Simulation summary

Calculations on GeSi2O6 [C2, #5] ((010)-plane biaxial strain: +3.6%) with DFT-HSE06 yield a computed smallest direct gap of 6.255 eV.

With DFT-PBE, we obtain for intermetallic LaPdRuSn2 [I-4m2, #119] (+0.8% [001] uniaxial strain) a computed band gap of 0.00 eV.

With DFT (LDA), we obtain for InZr2C MAX phase ((0001)-plane biaxial strain: -3%) a volume of 16.9 Å³/atom.

Calculations on IrCoGeSi [Pmn21, #31] with DFT (LDA) yield an energy of formation of -0.48 eV/atom.

With DFT-PBEsol, we obtain for B1 AgCl a bulk modulus of 56 GPa. Measurements on it find a bulk modulus of 44 GPa.

Calculations on intermetallic TiMnGa2 [Cmmm, #65] ((001)-plane biaxial strain: +0.75%) with DFT (LDA) yield a computed band gap of 0.00 eV.

With DFT-r2SCAN, we obtain for eta2-AlCu [C2/m] (+1.5% uniaxial strain along [001]) a longest distance from Al to its first shell of neighbours of 3.090 Å and a mean transverse strain of -0.337 %.

Calculations on intermetallic Zn5Sn [R32, #155] with DFT-PBE yield a volume of 18.7 Å³/atom.